DFT results

| formula | symmetry | method | cell volume per atom [A^3/atom] | expt. |
|---|---|---|---|---|
| Zr₂MnIn | P4/mmm, no. 123 | vdW-DF2 | 20.7 | - |
| TlC₄O₂F₂ | P1̄, no. 2 | DFT (PBEsol) | 13.7 | volume = 13.59 Å³/atom (293 K, diffraction) |